MS2 predicts that Al1 Sb1 has a Hill-averaged shear modulus G_H of 32.51 GPa, a VRH-averaged elastic modulus E of 82.07 GPa, a single-crystal elastic constant C11 of 87.83 GPa, a single-crystal elastic constant C12 of 42.47 GPa, a single-crystal elastic constant C44 of 41.37 GPa and a ν_VRH of 0.263. In the lab, Al1 Sb1 (F-43m) shows a shear modulus of 31.9 GPa, a Young's modulus of 83 GPa (polycrystal, 298 K), a C11 of 87.69 GPa (single crystal, 298 K), a C12 of 44.27 GPa (single crystal, 300 K), a C44 of 41.55 GPa (sphalerite, 300 K, ultrasonic wave propagation) and a Poisson's ratio of 0.26 (polycrystal, 298 K).